Simulation summary

formula, space group, system, theory, result, lab value
Pb₄MgSe₂Te₃, R3m, -, HSE06 hybrid DFT, calculated band gap 0.86 eV, -
Ta₂Pb, Cmcm, -, SG4, ΔH_f 0.31 eV atom⁻¹, -
TiPt3, I4/mmm, -, AM05, average volume per atom 14.8 Å³ per atom, TiPt3 (P-3m1): volume 14.61 Å³/atom (diffraction)
ZrTiAg, P4/mmm, -, EAM (force field), Hill shear modulus 29.68 GPa; VRH-averaged elastic modulus E 81.40 GPa; elastic stiffness c11 150.5 GPa; elastic stiffness c12 69.89 GPa; elastic stiffness c13 98.77 GPa; elastic stiffness c33 112.5 GPa, -
ZrFeIrIn, F-43m, -, DFT (PBEsol), bulk modulus B_0 197 GPa, -
B1 indium nitride, -, +3% strain applied along the [110] axis, optB88-vdW, average volume per atom 13.5 Å³ per atom, unstrained InN (P63mc): volume 15.39 Å³/atom (diffraction)
Cu2Ga2STe3, C2, -1% biaxial strain in the (001) plane, PET-MAD-S 1.6 (machine-learned potential), lowest zone-center optical phonon frequency (negative if imaginary) 58.75 1/cm, -
ZrSi₂C₃, Imm2, -, PET-OMat-S (machine-learned potential), lowest zone-center optical phonon frequency (negative if imaginary) 181.1 1/cm, -